First-principles data

With RPBE, we obtain for the (100) surface of Si3GeSn2 in Imm2 (6.2 Å film, hydrogen-capped) (remark: doubtful: it includes the strain energy of another functional's geometry) a surface formation energy with respect to the bulk and H2 molecules of 0.221 J m⁻². Calculations on SnSi4C3Ge2 in P3m1 with PET-OMAD-S (machine-learned potential) yield a mean atomic volume of 15 Å3/atom. With r²SCAN+D3(BJ)-ATM, we obtain for NbSnTe4 in P2/m a DOS near EF (about ±0.4 eV) of 0.450 states/eV per atom. With GGA-PBE, we obtain for a (001) thin film of ScSe (≈8-Å-thick layer) a DOS near EF (about ±0.2 eV) of 0.537 states/eV per atom. Calculations on Ga3PAs2(11-20) in P3m1 (film 5.9 angstroms in thickness) with GGA-PBEsol yield a mean nearest-neighbour distance of 2.391 Å, a height difference between the highest and lowest nuclei in the film of 4.508 Å and a min. internuclear distance of 2.323 Å. Calculations on InGaAlAs3(11-20) in P3m1 (film 6.2 angstroms in thickness) with HSE06@PBE yield an electron affinity of 4.5 eV. With DFT-LDA, we obtain for TiGeSi(010) in C2/c (film 16.7 angstroms in thickness) an electron work function of 4.8 eV. With HSEsol, we obtain for a (10-10) slab of hexagonal diamond (C) (10.8 Å slab, dangling bonds saturated with H) an electron affinity of 0.8 eV. Calculations on TiCrO4(010) in Cmmm (film 6.5 angstroms in thickness) with GGA-PBE yield an E_surf of 0.4 J m⁻². As measured, TiSi2 (Fddd) has a work function of 4 eV (approximate mid-value of reported values). Calculations on C54 TiSi2(001) (film 10.7 angstroms in thickness) with GGA-PBEsol yield an electron work function of 3.8 eV. With r²SCAN, we obtain for Cu4SO in P-43m a calculated energy band gap of 1.5 eV. Calculations on neutral antisite Ge on the Hg sublattice in V6HgGe in Pm-3 (relative to the pure elements, supercell of 32 atoms) with PET-OMat-S (machine-learned potential) yield an E_form of -2.3 eV. With r²SCAN, we obtain for TiSi(100) in Cmmm (film 5.4 angstroms in thickness) a DOS near EF (about ±0.2 eV) of 0.747 states/eV per atom. Calculations on Rb2SbCl6 in Fm-3m with GGA-PBEsol yield a DOS near EF (about ±0.2 eV) of 0.354 states/eV per atom. Calculations on the (110) surface of β-HgS in F-43m (10.4 Å film) with Stillinger-Weber (force field) yield an E_surf of 0.7 J m⁻². With PBE+D3(BJ), we obtain for a two-dimensional (2D) nanosheet of Zn2PI in R3m (2L) a mean nearest-neighbour distance of 2.406 Å, a thickness between the outermost atoms of 10.93 Å and a mean interlayer spacing ⟨d⟩ of 7.113 Å. With GGA-PBE, we obtain for the neutral As vacancy (site 3 of 3) in ordered AlAs0.75Sb0.25 in P3m1 (calculated in a cell of 32 atoms) (remark: doubtful) a cell spin magnetic moment of 0.307 μB and a highest spin moment of any atom of 0.015 μB. Calculations on a substitutional Ga impurity at the Zn site (site 1 of 3) in ordered Cd0.2Hg0.2Zn0.6S in R3m (16.7% Ga substitution) with r²SCAN yield a lattice parameter along the a axis of 3.980 Å, a c lattice constant of 48.85 Å, an average nearest-neighbor distance at the 4-coordinate dopant site of 2.394 Å and an atomic volume change ΔΩ/Ω0 of 2.026 %. Calculations on ordered Hf0.5Zr0.5SnS4 in Pm with rev-vdW-DF2 yield a hole eff. mass (directional harmonic avg.) of 0.616 m_e. In the lab, Sb2Se3 (orthorhombic, Pbnm setting, Pnma) shows an ionisation energy of 5.13 eV ((100) face, XPS valence band edge and secondary electron cut-off). With DFT-LDA, we obtain for a two-dimensional (2D) nanosheet of Sb2Se3 in Pnma (2L) a VBM depth below vacuum of 5.3 eV. Calculations on the neutral P vacancy (site 2 of 6) in InAl5P6 in P3m1 (calculated in a cell of 48 atoms) with HSE (remark: doubtful) yield a cell spin magnetic moment of 0.500 μB and a highest spin moment of any atom of 0.040 μB. Calculations on Si6GeC5 in Pm with PW91 (remark: doubtful: it includes the strain energy of another functional's geometry) yield a mixing energy relative to SiGe and SiC in the Pm structure of -35.56 meV atom⁻¹. With GGA-PBEsol, we obtain for Cu2GeSe4 in I-42m a DOS near EF (about ±0.2 eV) of 0.731 states/eV per atom. Calculations on Co3NiCu2 in C2/m with SevenNet-0 (machine-learned potential) yield a compression modulus of 179 GPa. Calculations on a sheet of GeSiP2 in Cm (2 layers) with PBE+D3(BJ) yield a cleavage energy Ecl of 0.5 J m⁻². With RPBE, we obtain for Li2PtF6(001) in P42/mnm (film 18.3 angstroms in thickness) (remark: doubtful: it includes the strain energy of another functional's geometry) an E_surf of 0.2 J m⁻². Calculations on Al3Ni in Pm-3m with MACE-MPA-0 (machine-learned potential) yield a mean atomic volume of 14 Å3/atom. With RPBE, we obtain for neutral antisite Li on the Al sublattice in LiYAlSi2 in Imm2 (calculated in a cell of 35 atoms) a DOS near EF (about ±0.4 eV) of 0.439 states/eV per atom. With GGA-PBE, we obtain for the neutral Se vacancy (site 7 of 7) in Hf3TaSe7Te in P3m1 (calculated in a cell of 36 atoms) a DOS near EF (about ±0.4 eV) of 0.404 states/eV per atom. Calculations on a substitutional Sb impurity at the P site in LaRu2P2 in I4/mmm (1-in-10 replacement) with GGA-PBEsol yield a DOS near EF (about ±0.4 eV) of 0.495 states/eV per atom. Calculations on ordered Ga0.8Al0.2P0.4As0.6 in R3m with GGA-PBEsol yield an enthalpy of formation of -0.4 eV/atom. Calculations on Al4AsP3O16 in I-4 with GGA-PBEsol yield a mixing energy relative to AlAsO4 and AlPO4 in the I-4 structure of 2.119 meV atom⁻¹.